Simulation summary

optB86b-vdW gives SbTe (#164) an energy of formation of -0.10 eV/atom.

r²SCAN+rVV10 gives AuLa5Te4 (#87) an energy of formation of -1.64 eV/atom.

DFT (r2SCAN) predicts that Cd2GeP4Si (#82) has an energy of formation of -0.23 eV/atom.

hybrid DFT (HSE06) predicts that Cu2Se3SiTeZn (#1) has an energy of formation of -0.48 eV/atom.

r²SCAN0 gives CsF6GaZn (#74) an energy of formation of -3.02 eV/atom.

HSE06+D3 predicts that Li4P2Sr (#166) has an energy of formation of -1.03 eV/atom.

hybrid DFT (HSE06) predicts that Sc2SiTe (#166) has an energy of formation of -1.07 eV/atom.

HSE06+D3 predicts that lanthanum sulfoiodide (#61) has an energy of formation of -2.20 eV/atom.

r²SCAN+rVV10 gives ZnAlBS4 (I-4) an energy of formation of -0.90 eV/atom.

DFT (r2SCAN) gives GaTa4Te4Se4 (F-43m) an energy of formation of -0.69 eV/atom.

DFT (PBEsol) predicts that Ga2BiSb (I-42d) has an energy of formation of -0.03 eV/atom.

hybrid DFT (HSE06) predicts that La2O5Sn (#62) has an energy of formation of -2.86 eV/atom.

DFT (PBEsol) gives CdAlBiTe (R3m) an energy of formation of -0.14 eV/atom.

DFT (r2SCAN) predicts that HgPt4Sc5 (#166) has an energy of formation of -1.13 eV/atom.

r²SCAN+U gives Ba2MnO6Te (#225) an energy of formation of -2.41 eV/atom.

DFT (r2SCAN) gives chalcopyrite As2MgSn an energy of formation of -0.42 eV/atom.

hybrid DFT (HSE06) gives α-lithium boronitride an energy of formation of -0.86 eV/atom. In the lab, it shows a formation enthalpy of -534.5 kJ/mol (high-temperature oxide melt drop solution calorimetry).

DFT (r2SCAN) predicts that PSbSnZn (#9) has an energy of formation of -0.17 eV/atom.

DFT (r2SCAN) gives Tb3Co2Zn3 (Cmcm) an energy of formation of -0.24 eV/atom.

DFT (r2SCAN) gives Ge6Os7Sc4 (#229) an energy of formation of -0.48 eV/atom.

DFT (r2SCAN) predicts that AlInO3 (#148) has an energy of formation of -2.52 eV/atom.

HSE06+D3 predicts that ordered ZnSe0.2S0.8 (#82) has an energy of formation of -0.93 eV/atom.

DFT (r2SCAN) gives CoLa3Zn (#12) an energy of formation of -0.12 eV/atom.

r²SCAN+rVV10 gives Cd2SeTe2Zn (#36) an energy of formation of -0.59 eV/atom.

r²SCANh predicts that Cu2S2SeSn (#9) has an energy of formation of -0.44 eV/atom.

r²SCANh gives O5Sc2Ti (#63) an energy of formation of -3.70 eV/atom.

r²SCAN+D4 predicts that AuBiSe (#29) has an energy of formation of -0.14 eV/atom.

DFT (r2SCAN) gives As2HgO6 (#162) an energy of formation of -1.14 eV/atom.

hybrid DFT (HSE06) predicts that wurtzite-stannite CdCu2S4Si has an energy of formation of -0.66 eV/atom.

hybrid DFT (HSE06) predicts that Au2CaO4 (#88) has an energy of formation of -1.02 eV/atom.

DFT (r2SCAN) gives Fe7Mn6 (#139) an energy of formation of 0.03 eV/atom.

DFT (r2SCAN) predicts that B4CrY (#55) has an energy of formation of -0.70 eV/atom.